Simulation summary

tetragonal PI₅ [P4/nmm, #129], P = 8 GPa; BEEF-vdW; volume: 32 Å^3/atom
cubic SnPt₇ [Fm-3m, #225]; PET-OMat-S (machine-learned potential); volume: 16 Å^3/atom
orthorhombic Au₃Ge [Pmmn, #59]; rMS-RPBEl; volume: 17 Å^3/atom
orthorhombic Ni₄Ir₃ [Imm2, #44]; r²SCAN; volume: 12 Å^3/atom
trigonal GaYI [P-3m1, #164]; r2SCAN+D3(BJ); volume: 29 Å^3/atom
trigonal InBNSb [P3m1, #156]; PBEsol; volume: 17 Å^3/atom
monoclinic C₁₀H₆Al₂F₄N₄ [C2/m, #12]; HSE06+D3; volume: 12 Å^3/atom
monoclinic Y₆As₂Sb₃Bi [C2/m, #12]; PBEsol; volume: 27 Å^3/atom
monoclinic IrVSe₄ [C2/m, #12]; rev-vdW-DF2; volume: 20 Å^3/atom
beta-Li3TaO4 [C2/c], +1% uniaxial strain along [001]; MACE-MPA-0 (machine-learned potential); volume: 10 Å^3/atom; vs experiment: unstrained Li3TaO4 (C2/c): volume = 9.43 Å³/atom (293 K, diffraction)
orthorhombic Pt₄Ir [Immm, #71]; SevenNet-l3i5 (machine-learned potential); volume: 15 Å^3/atom
InGaZnO4 [R3m]; PET-OMat-S (machine-learned potential); volume: 12 Å^3/atom
trigonal CaKSbCl₆ [P312, #149]; HSE06; volume: 33 Å^3/atom
orthorhombic ordered Hf₀.₂₅Ti₀.₇₅Si [Pmmm, #47], uniaxially strained by -3% along [100]; r²SCAN; volume: 15 Å^3/atom
SiGe7 [P-4m2], at 6 GPa; rSCAN; volume: 21 Å^3/atom
orthorhombic AlCuSe₂ [Pmn2₁, #31]; PBEsol; volume: 22 Å^3/atom; vs experiment: AlCuSe2 (I-42d): volume = 21.54 Å³/atom (diffraction)
hexagonal CHBr₃ [P6₃, #173], P = 3 GPa; HSE06+D3; volume: 21 Å^3/atom
trigonal In₂Al₄As₅Bi [P3m1, #156], under biaxial strain of -0.75% in the (0001) plane; OFR2; volume: 25 Å^3/atom
orthorhombic SnSi₂O₆ [C222, #21], P2-type order, 67% pairs of dissimilar atoms; rigid-ion Morse (force field); volume: 17 Å^3/atom
orthorhombic ReWMoNbSe₈ [Pmm2, #25], under biaxial strain of +0.75% in the (010) plane; rVV10; volume: 22 Å^3/atom
Ta3Ni4 [I4/mmm], +1% uniaxial strain along [100]; r²SCAN; volume: 14 Å^3/atom
hexagonal MoW₂Se₆ [P-6m2, #187], P = 2 GPa; HSE06+D3; volume: 20 Å^3/atom
fluorite-type SiO₂ [Fm-3m, #225]; LDA; volume: 8 Å^3/atom; vs experiment: SiO2 (P3221): volume = 12.56 Å³/atom (diffraction)
Hf5Ru [P4/mmm]; PBEsol; volume: 20 Å^3/atom
tetragonal ZrCaN₂ [P4/nmm, #129]; LDA; volume: 15 Å^3/atom
tetragonal Ga₃K₂ [I4/mmm, #139]; r2SCAN+D3(BJ)-ATM; volume: 27 Å^3/atom
monoclinic C₁₂H₂₀CoN₂O₁₂ [C2/m, #12], P = 2 GPa; rVV10; volume: 8 Å^3/atom; vs experiment: C12H20CoN2O12 (C2/m) at ambient pressure: volume = 9.18 Å³/atom (293 K, diffraction)
orthorhombic PbCsI₃ [Cmcm, #63], under biaxial strain of +1.6% in the (001) plane; MS2; volume: 47 Å^3/atom; vs experiment: unstrained PbCsI3 (Pnma): volume = 44.51 Å³/atom (295 K, diffraction)
trigonal RhFeBaO₆ [P312, #149], P = 1.5 GPa; LDA; volume: 13 Å^3/atom
orthorhombic Ni₆PdPt₂Fe₃ [Pmm2, #25]; PBEsol; volume: 12 Å^3/atom
rhombohedral HfSe₂ [R-3m, #166]; vdW-DF-cx; volume: 25 Å^3/atom
rhombohedral Rh₃Li₂NaO₆ [R-3, #148]; PBEsol; volume: 10 Å^3/atom